GeSi$_{2}$N$_{4}$ (space group P2$_{1}$/m) was studied in LDA, where its computed direct band gap equals 3.755 eV.
Within PBE+D3(BJ), IGZO (space group R3m) is found to have a computed largest gap near E$_{F}$ of 1.288 eV and a computed energy separation between the highest filled and lowest empty states of 1.288 eV. In the lab, InGaZnO4 (phase not stated) shows a band gap of 3.4 eV.
Within PBE+D3(BJ), WMo3S8 (space group Cm) is found to have a formation energy of -0.99 eV atom⁻¹.
A Hf substitutional on Ta in tantala (space group Pmmn) (12.5% Hf) was studied in HSEsol, where its computed largest gap near E$_{F}$ equals 3.025 eV and its computed energy separation between the highest filled and lowest empty states equals 0.000 eV. Measurements on undoped Ta2O5 (Amm2) find a band gap of 4.0 eV (powder, diffuse reflectance).
Within PBE+D3(BJ), a neutral In antisite on the Ga site in indium gallium selenide In$_{3}$GaSe$_{4}$ (space group P3m1) (32-atom cell) is found to have a mean outward NN displacement Δr around the defect of 0.132 Å and a greatest distance moved by any host atom of 0.171 Å.
Within HSE06@PBE, a (11$\bar{2}$0) slab of SrGeMoO$_{6}$ (space group P312) (10.3 Å film) is found to have a computed E$_{gap}$ of 4.13 eV.
Within PBEsol, the (11-20) surface of CuGaSTe (space group R3m) (4.0 Å film) is found to have an ionisation energy of 5.42 eV.
Within PBEsol, a (100) slab of β-gallium(III) oxide (space group C2/m) (17.9 Å film) is found to have an electron affinity (EA) of 4.86 eV. As measured, it has an electron affinity of 4 eV (single crystal, (100) face, photoemission spectroscopy).